Task: estimate the DFT (PBEsol) result for Cs2PdF6 (Fm-3m, cubic) (+1% axial strain in the [111] direction).
Answer: electron band mass 3.13 mₑ

Q: What does r2SCAN+rVV10 give for B3N2As (P-6m2, hexagonal) (remark: doubtful: the gap is so narrow that the bands may be inverted)?
A: The harmonic mean of the directional hole effective masses is 0.075 mₑ.

Q: What does GFN1-xTB (tight binding) give for ordered InP0.5As0.5 (P-4m2, tetragonal) (ε_biax = -1% in the (110) plane)?
A: The mean atomic volume is 27 Å³/atom.

Q: What does non-SCC DFTB (tight binding) give for SiC (P63/mmc) (at 10 GPa)?
A: The mean atomic volume is 11 Å³/atom.
Measurements on SiC (R3m) at ambient pressure find a volume of 10.35 Å³/atom (diffraction).

Q: What does DFT (r2SCAN) give for MoCrAlC (P63mc, hexagonal)?
A: The mean atomic volume is 12 Å³/atom.

Q: What does rSCAN give for ordered Si1.5Ge0.5C (P3m1, trigonal) (remark: doubtful: it includes the strain energy of another functional's geometry)?
A: The formation enthalpy is 0.2 eV/atom.

Q: What does MACE-MPA-0 (machine-learned potential) give for TaSbO5 (P2/m, monoclinic) (ε_biax = +1.6% in the (001) plane)?
A: The E(ε) − E(0) is 8.589 meV per atom and the mean in-plane stress (negative in compression) is 5.885 GPa.

Task: estimate the PBE+D3(BJ) result for β-indium sesquiselenide.
Answer: density of states N(E) averaged over approximately EF ± 0.2 eV 0.102 states/eV per atom

Q: What does PBE+D3(BJ) give for HfGe2TiO8 (Pmm2, orthorhombic)?
A: The formation enthalpy is -2.3 eV/atom.

Task: estimate the vdW-DF-cx result for MgSnO2 (P3m1, trigonal).
Answer: calculated bandgap energy 0.0 eV

Q: What does DFT (r2SCAN) give for ordered Hf0.2Zr0.8O2 (R-3m, rhombohedral) (under 10 GPa pressure)?
A: The mean atomic volume is 11 Å³/atom.

Q: What does PBE+D3(BJ) give for Zr3S2Se4 (C2/m, monoclinic) (remark: without LO-TO splitting)?
A: The top zone-centre optical mode is 302 cm⁻¹.

Task: estimate the DFT (PBEsol) result for FeScO3 (R32).
Answer: density 4.638 g/cm3, ⟨dNN⟩ 1.976 Å, a 5.125 Å, lattice parameter c 14.05 Å and avg. NN distance at the Sc site (6 neighbors) 2.109 Å

Task: estimate the PET-OMat-S (machine-learned potential) result for a free-standing 2D crystal of chromium thiobromide (CrSBr) (+1.2% in-plane uniaxial strain perpendicular to the shortest lattice vector).
Answer: E(ε) − E(0) 1.203 meV per atom and uniaxial membrane stress (negative in compression) 1.122 N/m

Task: estimate the PBE+D3(BJ) result for ordered CdSe0.5Te0.5 (R3m, rhombohedral) (biaxially strained by +3% in the (0001) plane, cell otherwise fixed).
Answer: E(ε) − E(0) 16.59 meV per atom and mean in-plane stress (negative in compression) 2.596 GPa

Task: estimate the WC result for KLaSn2O6 (P4/mmm, tetragonal).
Answer: calculated bandgap energy 1.5 eV

Q: What does PBE+D3(BJ) give for ordered Mo0.5W0.5Se2 (P-3m1, trigonal) (uniaxial [11-20] strain of +2.4%, laterally clamped) (remark: doubtful)?
A: The electron band mass is 0.59 mₑ.

Task: estimate the DFT (PBE) result for TaCrCo (Amm2, orthorhombic).
Answer: mean atomic volume 13 Å³/atom

Task: estimate the DFT (PBE) result for CaFe2Ni3As3 (Cmcm, orthorhombic).
Answer: mean atomic volume 15 Å³/atom

Q: What does DFT (PBEsol) give for BPO4 (P3221) (at 15 GPa)?
A: The mean atomic volume is 8 Å³/atom.
When BPO4 (P3121) at ambient pressure is measured, the volume is 9.48 Å³/atom (diffraction).

Q: What does DFT (r2SCAN) give for Re3B (Cmcm, orthorhombic) (ε_biax = -1.5% in the (001) plane)?
A: The mean atomic volume is 12 Å³/atom.
Experiment gives unstrained Re3B (Cmcm) a volume of 12.21 Å³/atom (diffraction).

Task: estimate the DFT (LDA) result for HgZnSe2 (P3m1) (+0.8% biaxial strain in the (10-10) plane).
Answer: mean atomic volume 25 Å³/atom

Task: estimate the PET-OMat-S (machine-learned potential) result for AuLi5Cl6 (R3, rhombohedral) (remark: without LO-TO splitting).
Answer: top zone-centre optical mode 372 cm⁻¹

Task: estimate the rSCAN result for a sheet of PbSe (remark: doubtful).
Answer: ionisation energy 4.9 eV

Task: estimate the HSE06@PBE result for ordered W0.25Mo0.75O3 (Pm, monoclinic) (-0.75% axial strain in the [100] direction).
Answer: calculated minimum vertical band gap 3.771 eV

Q: What does DFT (PBE) give for La3Hg (P63/mmc, hexagonal)?
A: The density of states N(E) averaged over approximately EF ± 0.2 eV is 1.255 states/eV per atom.

Task: estimate the WC result for HfZr2SiO8 (I-4, tetragonal) (under 10 GPa pressure).
Answer: harmonic mean of the directional hole effective masses 2.005 mₑ

Task: estimate the DFT (PBE) result for ordered Mg0.5Zn0.5S (P-4m2, tetragonal) (remark: without LO-TO splitting).
Answer: top zone-centre optical mode 338 cm⁻¹

Task: estimate the DFT (PBEsol) result for InGa5P2As4 (Pm, monoclinic).
Answer: formation enthalpy -0.3 eV/atom

Q: What does DFT (r2SCAN) give for Ba4Ti2PtO10 (Cmce) (remark: doubtful)?
A: The harmonic mean of the directional hole effective masses is 2.550 mₑ.

Task: estimate the DFT (r2SCAN) result for PtPdTe4 (P21/c, monoclinic) (+2.4% axial strain in the [001] direction).
Answer: mean atomic volume 25 Å³/atom

Q: What does SevenNet-0+D3(BJ) (machine-learned potential) give for Cs4BiTaF12 (P-3m1) (-1% uniaxial strain along [1-100])?
A: The E(ε) − E(0) is 0.120 meV per atom and the longitudinal stress in uniaxial tension (+) or compression (−) is -0.179 GPa.